Simulation summary

MgAgAs-type LuAuSn, +1.6% strain applied along the [001] axis
functional: SCAN
computed smallest direct gap: 0.586 eV

GaAl3O6 (R3), +5.4% shear strain between [11-20] and [0001]
functional: PBE0@PBE
computed smallest direct gap: 7.379 eV
experimental value: GaAl3O6 (alloy, R-3c): band gap = 7.88 eV (film, XPS energy-loss onset)